Formula & Symmetry & Case & Theory & Remark & Result & measured \\
\hline
Ga$_{2}$GeSb$_{2}$Te$_{5}$ & P$\bar{3}$m1, no. 164 & - & r²SCAN+rVV10 & - & density ρ 5.85 g cm⁻³; ΔE vs. competing phases 16 meV per atom; E$_{coh}$ 3.04 eV/atom; DOS at the Fermi level 0.00 per eV per atom & - \\
MoNbTl$_{4}$S$_{4}$ & Pm, no. 6 & wavelength: 633, thickness: 10 & r²SCAN, from the optical spectrum & - & intraband plasma energy ħω_p 5.34 eV & - \\
PdK$_{2}$Se$_{2}$ & Cmc2$_{1}$, no. 36 & - & DFT (r2SCAN) & - & formation energy -1.04 eV/atom & - \\
rock-salt calcium telluride & - & - & DFT (r2SCAN) & - & DOS effective mass of electrons m$_{de}$ 0.97 m_e; minimum directional electron effective mass 0.37 m_e; maximum directional electron effective mass 0.37 m_e; splitting between the lowest and next conduction bands at the conduction band minimum 2.09 eV; m*$_{DOS}$,h 1.161 m_e; hole effective mass in the lightest direction 0.611 m_e & - \\
ordered LiSn$_{0.5}$Ge$_{0.5}$O$_{2}$ & Cm, no. 8 & - & DFT-PBEsol & - & volume per atom 12.1 Å³ per atom & - \\
Bi$_{2}$Pd$_{3}$Te$_{2}$ & P$\bar{3}$m1, no. 164 & - & phonons alone in PBEsol, at 300 K & - & electron mean free path at 300 K 8.1 nm & - \\
PdIr$_{4}$Mg$_{2}$SiB$_{2}$ & P4/mbm, no. 127 & - & a learned potential, Reuss's bound at 300 K, on a structure that the potential relaxed and DFT didn't & - & K$_{R}$ (300 K, MLIP) 226.2 GPa & - \\
Na$_{2}$BaO$_{4}$ & C2/m, no. 12 & - & r²SCAN+rVV10 & - & density ρ 4.06 g cm⁻³; ΔE vs. competing phases 30 meV per atom; E$_{coh}$ 3.87 eV/atom & - \\
OsThC$_{2}$ & Amm2, no. 38 & - & r²SCAN+rVV10 & - & density ρ 12.73 g cm⁻³; ΔE vs. competing phases 117 meV per atom; E$_{coh}$ 7.78 eV/atom; DOS at the Fermi level 0.218 per eV per atom & - \\
Pd$_{2}$Li$_{3}$H & P$\bar{3}$m1, no. 164 & - & r²SCAN with the coupling to phonons & - & Sommerfeld constant γ from r2SCAN 2.30 mJ/(mol K²) & - \\
MoNbKO$_{6}$ & P1, no. 1 & - & DFT (r2SCAN) & - & density ρ 4.37 g cm⁻³; ΔE vs. competing phases 14 meV per atom; E$_{coh}$ 5.82 eV/atom & - \\
Sn$_{2}$Cs$_{3}$Br$_{9}$ & P6$_{3}$mc, no. 186 & - & hybrid DFT (HSE06) & - & theoretical min. direct gap 1.48 eV & - \\
Ag$_{7}$Pd$_{2}$Pr (113) surface & P4/mmm, no. 123 & - & DFT (r2SCAN) & - & work function φ 3.91 eV & - \\
ordered Rb$_{0.5}$Na$_{0.5}$Br & R$\bar{3}$m, no. 166 & temperature: 200 & Boltzmann equation in PET-MAD, on a structure that the potential relaxed and DFT didn't & - & directionally averaged lattice contribution to the thermal conductivity at 200 K (MLFF + BTE) 1.37 W/mK; maximum directional lattice thermal conductivity κ$_{lat}$ at T = 200 K (BTE with MLIP force constants) 1.88 W/mK; lattice thermal conductivity along the least conductive direction at 200 K (BTE, machine-learned potential) 1.11 W/mK; κ$_{ph}$ anisotropy ratio (max/min, 200 K, MLFF + BTE) 1.69; κ$_{L}$,avg (200 K, isotopically pure, BTE, MLIP) 1.37 W/mK; mean relative phonon linewidth at 200 K (BTE, machine-learning potential) 4.9 % & - \\
CoVB & Pnma, no. 62 & - & DFT (r2SCAN) & the magnetic order is undecided & largest local moment 0.30 Bohr magnetons; magnetization 0.19 T; magnitude of the spin polarization at the Fermi level 1 %; lowest energy among non-FM spin configurations, referenced to FM 2 meV per magnetic atom & - \\
IrSb3 & Im-3 & - & DFT (r2SCAN) & - & max. principal κ$_{L}$ (300 K, BTE, r2SCAN) 17.26 W/mK; Λ$_{50}$ at 300 K (phonon BTE, r2SCAN) 240.4 nm; lattice contribution to the thermal conductivity at 300 K (directional average, single isotope per element, r2SCAN + BTE) 17.44 W/mK; relative weight of four-phonon processes in the scattering of heat-conducting phonons at 300 K (r2SCAN Boltzmann transport) 3 % & - \\
RaTe$_{2}$O$_{5}$ & P2$_{1}$2$_{1}$2$_{1}$, no. 19 & - & DFT (r2SCAN) & - & volume per atom 18.8 Å³ per atom & - \\
ordered Na$_{0.5}$Li$_{0.5}$WNF$_{4}$ & P1, no. 1 & - & DFT (r2SCAN) & - & volume per atom 14.2 Å³ per atom & - \\
PtLi$_{2}$Se$_{3}$ & C2/m, no. 12 & - & r²SCAN+rVV10 & without LO-TO splitting & ω$_{max}$(Γ) 352 cm⁻¹ & - \\
CuAl2O4 & Fd-3m & - & DFT (r2SCAN) & - & volume per atom 9.4 Å³ per atom & volume = 9.40 Å³/atom (diffraction) \\
Sn$_{2}$AuSc$_{2}$Li & P$\bar{4}$m2, no. 115 & - & r²SCAN+rVV10 & - & formation energy -0.61 eV/atom & - \\
Ga4B6P7O28(PO4)3 & P-4 & - & DFT (r2SCAN) & - & density ρ 3.03 g cm⁻³; ΔE vs. competing phases 19 meV per atom; E$_{coh}$ 5.66 eV/atom & - \\
TiScN$_{2}$ & P6$_{3}$/mmc, no. 194 & - & DFT (r2SCAN) & - & magnetization M 0.00 μ_B/atom & - \\
cadmium(II) thiocyanate & C2/m, no. 12 & - & r²SCAN+D4 & - & minimum optical phonon frequency at q = 0 57 cm⁻¹; frequency of the highest optical mode at the Γ point (LO–TO splitting included) 2224 cm⁻¹ & - \\
ThNi2P2 & I4/mmm & - & DFT (r2SCAN) & - & density ρ 8.85 g cm⁻³; ΔE vs. competing phases 74 meV per atom; E$_{coh}$ 5.45 eV/atom; DOS at the Fermi level 0.55 per eV per atom & - \\
LiInTe2 & P-4m2 & - & hybrid DFT (HSE06) & - & theoretical min. direct gap 1.69 eV & LiInTe2 (chalcopyrite, I-42d): band gap = 1.46 eV \\
GaZnCs$_{3}$O$_{4}$ & P2$_{1}$2$_{1}$2$_{1}$, no. 19 & - & DFT (r2SCAN) & - & density ρ 5.21 g cm⁻³; ΔE vs. competing phases -32 meV per atom; E$_{coh}$ 3.69 eV/atom & - \\
PtLu$_{4}$Te$_{4}$ & P$\bar{4}$3m, no. 215 & - & r²SCAN+rVV10 & - & density ρ 9.61 g cm⁻³; ΔE vs. competing phases 320 meV per atom; E$_{coh}$ 4.99 eV/atom; DOS at the Fermi level 0.44 per eV per atom & - \\
Co2AsS3 & P21 & - & DFT-PBEsol & - & theoretical band gap 0.00 eV & - \\
AlLu$_{2}$ & I4/mcm, no. 140 & - & r²SCAN+rVV10 & - & density ρ 8.25 g cm⁻³; ΔE vs. competing phases 97 meV per atom; E$_{coh}$ 4.54 eV/atom; DOS at the Fermi level 0.91 per eV per atom & - \\
AlBiCa$_{2}$O$_{6}$ & R$\bar{3}$, no. 148 & - & hybrid DFT (HSE06) & - & magnetization M 0.00 μ_B/atom & - \\
PdSr$_{2}$C$_{3}$ & P$\bar{3}$m1, no. 164 & - & DFT (r2SCAN) & - & formation energy -0.26 eV/atom & - \\